tetragonal ZrZn₂Ga (P4/mmm) by r²SCAN -> electrical resistivity due to phonon scattering at room temperature in the direction of highest conductivity (r²SCAN plus any spin-orbit coupling correction) 12.20 μΩ cm
hexagonal Ge2Sb2Te5 (P-3m1) by HSE06+D3 -> net magnetization 0.0 Bohr magnetons per atom
chalcopyrite BeSnP₂ by full matrix elements in PBEsol, on HSE06's bands -> mobility of holes computed using the full matrix elements 430 cm²/(V s)
Ag6(TeO6)(O2) (R-3) by r²SCAN -> V/N 14 Å^3/atom
tetragonal Ti₂V (I4/mmm) by r2SCAN, with independent particles -> imaginary part of the film's refractive index at 365 nm 3.03, film refractive index at 365 nm 3.22
LiPd3In4 (Im-3m) by r²SCAN -> V/N 18 Å^3/atom
La2Cu2Tl (Cmmm) by r²SCAN -> ρ_calc 8.19 g/cm³, energy relative to competing phases 5 meV atom⁻¹, DOS(E_F) 0.80 per eV per atom
BaTa2O6 (Fm-3m) by MPB, on r2SCAN with the gap of HSE06 -> shortest wavelength with anomalous dispersion in a waveguide 693 nm
hexagonal TbGa₃ (P6₃/mmc) by r²SCAN -> V/N 19 Å^3/atom; vs experiment: TbGa3 (Pm-3m): volume 19.67 Å³/atom (diffraction)
trigonal bismuth monotelluride (P3̄m1) by rev-vdW-DF2 -> ρ_calc 8.01 g/cm³, energy relative to competing phases 4 meV atom⁻¹, DOS(E_F) 0.03 per eV per atom; vs experiment: density 8.16 g/cm³ (tsumoite, hexagonal)
rocksalt barium oxide (Fm3̄m) by r2SCAN0 -> static dielectric constant κ 44; vs experiment: static permittivity 34 (rocksalt)
chalcopyrite cadmium silicon arsenide by r²SCAN -> electronic dielectric permittivity ε_el (r2SCAN meta-GGA) 11.39; vs experiment: electronic permittivity 11.6 (in the basal plane)
tetragonal Pt₅InP(001) slab (P4/mmm) by r²SCAN -> surface energy per unit area 1.4 J m⁻²
monoclinic BeAl₂SiN₄ (Pc) by r²SCAN -> shear modulus G 152 GPa, Young modulus 370 GPa
Sc2CoAgSn2 (P3m1) by r2SCAN+rVV10 -> V/N 20 Å^3/atom
monoclinic SrPbO₂ (P2₁/m) by HSE -> calculated minimum direct energy gap 3.32 eV
orthorhombic PrCoGe₂ (Cmcm) by r²SCAN -> V/N 19 Å^3/atom
ZnTi3N2 (P63/mmc) by r²SCAN -> r2SCAN plasma frequency 2.59 eV, r2SCAN resistivity of a square wire of width 8 nm at room temperature 75.6 μΩ cm, ρ_ph(77 K) from Ziman's formula with r2SCAN 5.59 μΩ cm, Drude momentum relaxation time at room temperature calculated with r²SCAN 14.6 fs, temperature coefficient of the phonon-limited resistivity at room temperature in r2SCAN 0.418 % per K, electrical resistivity anisotropy ratio (max/min) 1.16
TiMoN2 (Pmmn) by r²SCAN (remark: without scattering by electrons; metallic, and in good metals electrons carry most of the heat; the lattice part leaves out scattering by electrons, so may be too high) -> κ_el at room temperature from the Wiedemann–Franz relation 28.00 W/(m·K), κ_L along a at room temperature (BTE, r2SCAN) 65.85 W/(m·K), phonon thermal conductivity along b at room temperature from r²SCAN Boltzmann transport calculations 54.20 W/(m·K), lattice thermal conductivity along the c axis at room temperature (BTE, r2SCAN) 42.65 W/(m·K), directionally averaged lattice thermal conductivity κ_l at room temperature for a monoisotopic composition (Peierls–Boltzmann equation, r2SCAN) 65.73 W/(m·K), lattice contribution to the thermal conductivity at room temperature, maximized over direction (Boltzmann equation, r2SCAN functional) 65.85 W/(m·K)
tetragonal CaCuN (P4/mmm) by HSE -> calculated electronic band gap 0.4 eV
FeCr2Se4 (C2/m), (100) surface by r²SCAN -> surface energy per unit area 0.6 J m⁻²
orthorhombic phosphorus oxybromide(101) slab (Pnma) by r2SCAN+rVV10 -> surface energy per unit area 0.1 J m⁻²
hexagonal niobium monosulfide (P6̄m2) by r²SCAN -> compression modulus 189 GPa
orthorhombic SrPtZn(201) slab (Pnma) by r²SCAN -> electron work function 3.0 eV
monoclinic gallium (C2/c) by r²SCAN -> formation energy from the elements 0.1 eV/atom
orthorhombic Ti₂Sn₃O₁₀ (Cmm2) by at 0 K, r2SCAN -> largest clamped electro-optic coefficient 4.36 pm/V, maximum clamped n³r/ε (ε along the applied field) 0.57 pm/V, maximum clamped electro-optic figure of merit n³r 49.7 pm/V
tetragonal BeZnSi₂As₄ (I4̄) by r²SCAN -> compression modulus 80 GPa
orthorhombic HfTi₂Sn (Cmcm) by G₀W₀@r2SCAN -> G0W0 quasiparticle lifetime of electrons 2 eV above the Fermi level 4.1 fs, G0W0 electron inelastic mean free path at 2 eV 0.8 nm, G0W0 electron inelastic mean free path at 5 eV 0.3 nm, inelastic lifetime τ of 2 eV holes in the G0W0 approximation 3.3 fs, hole IMFP at 2 eV (G0W0) 0.79 nm
rhombohedral Li₃PrS₃ (R3̄) by HSE (remark: 4f levels left out) -> calculated electronic band gap 3.7 eV
orthorhombic MoRh₂ (Pnma) by G₀W₀@r2SCAN -> G0W0 quasiparticle lifetime of electrons 2 eV above the Fermi level 7.0 fs, G0W0 electron inelastic mean free path at 2 eV 1.66 nm, G0W0 electron inelastic mean free path at 5 eV 1.6 nm, inelastic lifetime τ of 2 eV holes in the G0W0 approximation 7.6 fs, hole IMFP at 2 eV (G0W0) 1.4 nm
monoclinic Zn₃SbI₂Cl (Pm) by HSE06 with spin-orbit coupling where it matters, averaged at 300 K -> avg. m_h* at the HSE06 level 0.33 m₀
orthorhombic In₂VO₅ (Pna2₁) by HSE -> thermal-conductivity-weighted median phonon mean free path at room temperature from HSE06 BTE calculations 43.1 nm, fractional four-phonon scattering rate Γ_4/Γ_tot of heat-carrying phonons at room temperature from the HSE06 Boltzmann transport equation (BTE) 3.9 %, bulk-normalised phonon thermal conductivity κ_ph/κ_ph,bulk at grain size d = 50 nm and T = 300 K (HSE06) 58.9 %